Simulation summary

AlAs [Fm-3m], on the lattice of SnAs / PBEsol / density of states within about 0.2 eV of the Fermi energy 0.655 states/eV per atom / average electron speed at the Fermi level 6.530 10⁵ m/s
hcp thallium metal / r2SCAN / density of states within about 0.2 eV of the Fermi energy 0.431 states/eV per atom / average electron speed at the Fermi level 11.10 10⁵ m/s
Ti2HfCN2 [I4/mmm] / PBE / density of states within about 0.2 eV of the Fermi energy 0.367 states/eV per atom
Re2SSe3 [P3m1, No. 156], lattice fixed to that of W2SSe3 / LDA / density of states within about 0.2 eV of the Fermi energy 0.836 states/eV per atom
Ti2NbN3 [I4/mmm, No. 139], under biaxial strain of +2.25% in the (001) plane, other dimensions fixed / r2SCAN / density of states within about 0.2 eV of the Fermi energy 0.460 states/eV per atom / strain energy E_s 21.68 meV/atom / mean in-plane stress σ_∥ (positive = tensile) 14.96 GPa
TaWTe4 [P-6m2, No. 187], (0001)-plane biaxial strain: -2% / LDA / density of states within about 0.2 eV of the Fermi energy 0.640 states/eV per atom / strain energy E_s 11.56 meV/atom / mean in-plane stress σ_∥ (positive = tensile) -3.635 GPa
tellurium (Te) [Pm-3m, No. 221], +2.25% shear, axes [100] and [001] / r2SCAN / density of states within about 0.2 eV of the Fermi energy 0.545 states/eV per atom / average electron speed at the Fermi level 16.11 10⁵ m/s / strain energy E_s 0.117 meV/atom / σ_shear 0.078 GPa
AgAl [Pm, No. 6] / MS2 / density of states within about 0.2 eV of the Fermi energy 0.277 states/eV per atom
rutile niobium dioxide / PBE / density of states within about 0.2 eV of the Fermi energy 0.502 states/eV per atom
hafnium mononitride (HfN) [Fm-3m, No. 225], lattice fixed to that of NbN / r2SCAN / density of states within about 0.2 eV of the Fermi energy 0.272 states/eV per atom / average electron speed at the Fermi level 11.84 10⁵ m/s
CsYAg8 [C2/m, No. 12] / r2SCAN / density of states within about 0.2 eV of the Fermi energy 0.343 states/eV per atom
HgCuO [Cmme, No. 67] / PBEsol / density of states within about 0.2 eV of the Fermi energy 0.370 states/eV per atom
FeAu2Ni [P4/mmm, No. 123] / PBEsol (remark: not the ground state) / density of states within about 0.2 eV of the Fermi energy 1.306 states/eV per atom / spin polarisation in the vicinity of the Fermi level -74.59 % / maximum site-projected spin moment 2.989 μ_B
Ta2ZnSn [Pmmm, No. 47], (001)-plane biaxial strain: +0.8% / SCAN / density of states within about 0.2 eV of the Fermi energy 0.503 states/eV per atom
Fe2CoNi [Pmmm], -1% uniaxial strain along [010] / LAK / density of states within about 0.2 eV of the Fermi energy 0.812 states/eV per atom / average electron speed at the Fermi level 3.359 10⁵ m/s / spin polarisation in the vicinity of the Fermi level -69.85 % / maximum site-projected spin moment 2.916 μ_B
TaNbS5 [I4mm, No. 107] / PBE / density of states within about 0.2 eV of the Fermi energy 0.447 states/eV per atom
Ta3Ge4Si2 [C2], +1.5% shear strain between [010] and [001] / rev-vdW-DF2 / density of states within about 0.2 eV of the Fermi energy 0.394 states/eV per atom / strain energy E_s 1.218 meV/atom / σ_shear 1.630 GPa
Ta2Nb2CN3 [C2/m, No. 12] / AM05 / density of states within about 0.2 eV of the Fermi energy 0.305 states/eV per atom
δ′-Ti2N [I41/amd] / r2SCAN / density of states within about 0.2 eV of the Fermi energy 0.410 states/eV per atom
Zn2SeTe [P-6m2], on the lattice of Fe2SeTe / PBE (remark: doubtful) / density of states within about 0.2 eV of the Fermi energy 0.113 states/eV per atom
LaCrGe3 [P6_3/mmc, No. 194] / LDA / density of states within about 0.2 eV of the Fermi energy 0.403 states/eV per atom / spin polarisation in the vicinity of the Fermi level -36.85 % / maximum site-projected spin moment 1.312 μ_B [measured: ordered moment 1.4 μB (hexagonal perovskite, for Cr, 5 K, neutron powder diffraction)]
FePtNi2 [Pmm2, No. 25] / PBE / density of states within about 0.2 eV of the Fermi energy 0.842 states/eV per atom / spin polarisation in the vicinity of the Fermi level -58.21 % / maximum site-projected spin moment 3.056 μ_B
CuAu2In3 [P3m1, No. 156] / LDA / density of states within about 0.2 eV of the Fermi energy 0.370 states/eV per atom
Ta2Ru2NiCo3 [C2/m, No. 12] / PBEsol / density of states within about 0.2 eV of the Fermi energy 1.035 states/eV per atom
TlGaBi2 [P4/mmm, No. 123], lattice fixed to that of TlInBi2 / PBE / density of states within about 0.2 eV of the Fermi energy 0.573 states/eV per atom
AgCuPt [P3m1, No. 156] / PW91 / density of states within about 0.2 eV of the Fermi energy 0.379 states/eV per atom / average electron speed at the Fermi level 8.252 10⁵ m/s
Nb2CuAl [Pmmm, No. 47] / LDA (VWN) / density of states within about 0.2 eV of the Fermi energy 0.657 states/eV per atom / average electron speed at the Fermi level 3.812 10⁵ m/s
iron monosilicide (FeSi) [Fm-3m, No. 225] / revPBE (remark: not the ground state) / density of states within about 0.2 eV of the Fermi energy 1.460 states/eV per atom / average electron speed at the Fermi level 2.596 10⁵ m/s / spin polarisation in the vicinity of the Fermi level -61.55 % / maximum site-projected spin moment 1.474 μ_B
TaMoS3Se [P3m1, No. 156], (0001)-plane biaxial strain: -0.8% / PBEsol / density of states within about 0.2 eV of the Fermi energy 0.407 states/eV per atom
B2 RuNb [Pm-3m, No. 221] / LDA / density of states within about 0.2 eV of the Fermi energy 1.459 states/eV per atom / average electron speed at the Fermi level 3.344 10⁵ m/s
TiSnS3Te [P3m1, No. 156], (0001)-plane biaxial strain: -0.5% / LDA (remark: doubtful) / density of states within about 0.2 eV of the Fermi energy 0.213 states/eV per atom
Cd2BiCl [R3m] / RPBE / density of states within about 0.2 eV of the Fermi energy 0.207 states/eV per atom